{"compound": "InSb", "space_group": "Pmmn", "system": "+0.5% biaxial strain in the (100) plane", "method": "GGA-PBE", "volume [Å3/atom]": 29.1, "observed": "unstrained InSb (F-43m): volume 34.12 Å³/atom (diffraction)"}
{"compound": "Cd1 Hg1 S1 Se1", "space_group": "Pmm2", "method": "Stillinger-Weber (force field)", "volume [Å3/atom]": 26.4}
{"compound": "corundum-type diindium trioxide", "method": "GGA-PBE", "volume [Å3/atom]": 13.4, "observed": "volume 12.61 Å³/atom (diffraction)"}
{"compound": "Ir1 Ru1", "space_group": "C2/m", "method": "PET-OMat-S (machine-learned potential)", "volume [Å3/atom]": 14.1}
{"compound": "CaF2-type nickel disilicide", "system": "3 GPa", "method": "r2SCAN meta-GGA", "volume [Å3/atom]": 12.9, "observed": "NiSi2 (Fm-3m) at ambient pressure: volume 13.17 Å³/atom (diffraction)"}
{"compound": "Al1 B1 N2", "space_group": "P4̄m2", "system": "(110) biaxial strain, ε = +1%", "method": "r2SCAN+D3(BJ)", "volume [Å3/atom]": 8.1}
{"compound": "In2GaAlSb4", "space_group": "Pmm2", "system": "+2% uniaxial strain along [010]", "method": "DFT-LDA", "volume [Å3/atom]": 31.1}
{"compound": "MnNi2", "space_group": "I4/mmm", "method": "GGA-PBEsol", "remark": "not the ground state", "volume [Å3/atom]": 10.3}